compound, symmetry, system, functional, remark, result, observed
CdF2, -, 2D form, PBE+D3, -, electron band mass 0.55 m0, -
InGaO3, R-3, "(0001) biaxial strain, ε∥ = +2%, ε⊥ = 0", GGA-PBE, -, lowest q = 0 optical phonon frequency ν_opt (minus sign if imaginary) 116.1 cm⁻¹, -
TiPtSi2, Pmn2_1, (001) plane strained biaxially by -0.75%, GGA-PBE, -, lattice parameter along the a axis 4.012 Å; unit cell dimension b 5.615 Å; lattice constant c 5.149 Å; calculated density 8.564 g/cc; average distance from each atom to its closest neighbor 2.555 Å; shortest Ti–X distance (X in the first shell) 2.632 Å, -
Ti4Nb3Al9, P4/mmm, -, revTPSS, -, average DOS within approximately ±0.4 eV of the Fermi level 0.620 states/eV per atom, -
brunogeierite (GeFe2O4), -, spin polarization neglected, GGA-PBEsol, -, atomic volume 9.8 Å³ per atom, GeFe2O4 (Fd-3m): volume 10.63 Å³/atom (diffraction)
NaLaTi2S6, Amm2, -, GGA-PBE, -, E_form -1.37 eV atom⁻¹, -
Bi2AlRuO6, R3, -, SevenNet-0 (machine-learned potential), -, E_form -1.50 eV atom⁻¹, -
YInN2, P3m1, -, GW (G0W0@PBE), -, calculated band gap Eg 1.04 eV, -
Hg6S5Te, P3m1, -, MACE-MPA-0 (machine-learned potential), -, shear modulus (VRH average) 13.39 GPa; E_Hill 36.43 GPa; c11 60.81 GPa; c12 35.36 GPa; c13 31.27 GPa; c33 72.94 GPa, -
HfSnS4, P2/m, -, PBE+D3(BJ), -, atomic volume 22.3 Å³ per atom, -
Cu3In2AlO6, C2/m, -, HSE, -, calculated band gap Eg 2.04 eV, -
ZrSn2Se6, C2/m, -, LAK, -, directional harmonic mean hole mass ⟨1/mh*⟩⁻¹ 0.361 m0, -
CuAu-ordered Ga2SbAs, P-4m2, -, HSE, -, calculated band gap Eg 0.68 eV, "GaAs0.5Sb0.5 (alloy, F-43m): band gap 0.81 eV"
Sr2TiIrO6, I4/m, -, GGA-PBEsol, -, average DOS within approximately ±0.2 eV of the Fermi level 0.429 states/eV per atom; shear modulus (VRH average) 88.80 GPa; E_Hill 230.8 GPa; VRH Poisson's ratio 0.299; longitudinal sound velocity vl (polycrystalline) 6.624 km s⁻¹; vt (polycrystal) 3.543 km s⁻¹, -
Cd3Be3SSe5, P3m1, -, GGA-PBE, without LO-TO splitting, highest phonon wavenumber at q = 0 (without LO–TO splitting) 583 cm⁻¹, -
Sn3GeSSe7, -, "2D form, in-plane εxx = εyy = -1%", MACE-MPA-0 (machine-learned potential), -, elastic strain energy 1.956 meV atom⁻¹; mean in-plane stress (σxx + σyy)/2 (negative in compression) -0.778 N/m, -
Cd2SnGeO6, R3, -, SevenNet-l3i5 (machine-learned potential), -, shear modulus (VRH average) 70.17 GPa; E_Hill 182.4 GPa; c11 293.2 GPa; c12 138.7 GPa; c13 96.11 GPa; c33 178.2 GPa, -
Ga2Al3As5, I-4m2, pressure: 6 GPa, GGA-PBE, -, atomic volume 21.9 Å³ per atom, -
HfTiO4, Pmn21, +2.25% biaxial strain in the (001) plane, GGA-PBE, -, atomic volume 19.0 Å³ per atom, -
Zr5TiN6, C2/m, -, GGA-PBE, -, average DOS within approximately ±0.4 eV of the Fermi level 0.364 states/eV per atom, -
LiFeN, P63mc, +0.75% uniaxial strain along [0001], GGA-PBEsol, -, atomic volume 10.5 Å³ per atom, -
FeCoO2, P2/m, -0.75% biaxial strain in the (100) plane, GGA-PBEsol, -, net magnetization 0.00 μB/atom, -
BaSrPdO3, Imm2, at 12 GPa, GGA-PBEsol, -, atomic volume 14.6 Å³ per atom, -
HfZr, Pm-3m, -, GGA-PBE, -, average DOS within approximately ±0.2 eV of the Fermi level 1.757 states/eV per atom; ⟨vF⟩ 3.878 10⁵ m/s, -
ScAlO3, R-3, -, LDA, -, lattice parameter along the a axis 4.998 Å; lattice constant c 13.57 Å; calculated density 4.071 g/cc; average distance from each atom to its closest neighbor 1.906 Å, "ScAlO3 (perovskite, Pnma): density 4.28 g/cm³"
MoCrC2, P6_3/mmc, -, GGA-PBE, doubtful: it includes the strain energy of another functional's geometry, E_form 0.01 eV atom⁻¹, -
2H-Au, -, -, MACE-MPA-0 (machine-learned potential), -, incompressibility 136 GPa, Au (Fm-3m): bulk modulus 171 GPa (isothermal)
MnP-type NiSi, -, (001) plane strained biaxially by +1%, PET-OMat-S (machine-learned potential), -, atomic volume 12.2 Å³ per atom, unstrained NiSi (Pnma): volume 12.09 Å³/atom (diffraction)
GeHf2N4, P2_1/m, -, AM05, -, electron band mass 0.43 m0, -
ReSSe, P3m1, -, PBE+D3(BJ), -, c33 70.18 GPa; c44 22.16 GPa, -
SnZnSSe, -, 2D form, GGA-PBE, doubtful: it relaxed to a cell whose proportions differ from the given one's by over 8%, conduction band minimum below the vacuum level 4.52 eV, -
Co6ZrSiGe5, P6mm, pressure: 10 GPa, GGA-PBEsol, -, average DOS within approximately ±0.4 eV of the Fermi level 0.649 states/eV per atom, -